| Compound | Symmetry | Case | Theory | Remark | Result | measured |
|---|---|---|---|---|---|---|
| Na2Zn3(SeO3)4 | C2/c, monoclinic | - | HSE06+D3 | - | volume 13.8 Å³ per atom | volume 14.16 Å³/atom (293 K, diffraction) |
| FeBr2 | P-3m1 | - | revPBE+D3 | D3 may have made this false | lattice constant a 3.679 Å; lattice constant c 6.091 Å | a = 3.78 Å (CdI2 type) |
| 1T-CrTe2 | P-3m1 | - | RPBE | - | spin moment of Cr 2.70 μB | - |
| CrP4 | C2/c | - | HSE06+D3 | - | Debye temperature 622 K | - |
| Heusler Ru2TiSn | Fm-3m, cubic | - | HSE06 | - | calculated band gap 0.67 eV | - |
| α-MnMoO4 | C2/m | - | RPBE | - | formation energy -1.80 eV per atom | formation enthalpy -284.8 kcal/mol (298 K, solution calorimetry) |
| Li2In2GeS6 | Cc, monoclinic | - | HSEsol | - | formation energy -0.88 eV per atom | - |
| PGO | P3, trigonal | - | LDA | - | lattice constant a 10.077 Å; lattice constant c 10.524 Å | a = 10.19, c = 10.624 Å (diffraction) |
| NaGe3P3 | Pmc21 | - | rev-vdW-DF2 | - | calculated band gap 1.03 eV | optical gap 2.06 eV (at an unstated temperature, by diffuse reflectance) |
| Cs2Ba3(P2O7)2 | P212121 | on the r2SCAN structure | HSE06 with spin-orbit coupling | - | calculated band gap 6.59 eV | - |
| AlB2-type scandium diboride | P6/mmm, hexagonal | - | HSE06 | - | volume 10.0 Å³ per atom | volume 10.08 Å³/atom (diffraction) |
| Tl3TaS4 | I-43m, cubic | after r2SCAN+rVV10 structural relaxation | G0W0 from r2SCAN | - | calculated least direct gap 3.67 eV | optical gap 2.6 eV (optical transmittance edge) |
| tiemannite (mercury(II) selenide) | - | - | r2SCAN+rVV10, corrected for spin-orbit coupling | - | calculated band gap 0.00 eV | band gap 0.0 eV (zero-gap material) |
| hexagonal copper(II) sulphide | - | - | rev-vdW-DF2 | - | volume 17.0 Å³ per atom | volume 16.82 Å³/atom (55 K, diffraction) |
| Mg3Al2Si3O12 | Ia-3d | - | PBE0 | - | isotropic shear modulus 90.7 GPa; isotropic Young's modulus 231 GPa; isotropic Poisson's ratio 0.277; elastic constant C11 296 GPa; elastic constant C12 111 GPa; elastic constant C13 111 GPa | shear modulus 89.6 GPa (pyrope), Poisson's ratio 0.28 (pyrope garnet), C11 295 GPa (pyrope, garnet, single crystal, 298 K), C12 111.1 GPa (pyrope, garnet, single crystal, 298 K) |
| Hf3Si2 | P4/mbm, tetragonal | - | OFR2 | - | volume 17.7 Å³ per atom | - |
| B2 LuIr | Pm-3m, cubic | - | r2SCAN | - | cohesive energy 6.74 eV per atom | - |
| alpha-Zr | P63/mmc | - | LDA | - | volume 21.8 Å³ per atom | volume 23.28 Å³/atom (diffraction) |
| cubic perovskite barium metatitanate | - | - | rVV10 | - | bulk modulus 166 GPa | bulk modulus 200 GPa (cubic perovskite) |
| bismuth zinc oxyborate | Pba2, orthorhombic | at the r2SCAN geometry | mTASK | - | calculated band gap 4.14 eV | Bi2ZnB2O7 (phase not stated): band gap 3.03 eV |
| YbAs | Fm-3m | - | revTPSS | - | bulk modulus 63 GPa | bulk modulus 85 GPa (295 K, synchrotron powder X-ray diffraction under pressure) |
| YAu2 | I4/mmm, tetragonal | - | r2SCAN+rVV10 | - | volume 20.5 Å³ per atom | - |
| TmAu2 | I4/mmm | - | revPBE | - | lattice constant a 3.731 Å; lattice constant c 9.049 Å | a = 3.648, c = 8.9 Å (MoSi2 type) |
| chalcopyrite copper aluminium ditelluride | - | - | RPBE | - | lattice constant a 6.166 Å; lattice constant c 12.228 Å | a = 5.96 Å (chalcopyrite, 300 K) |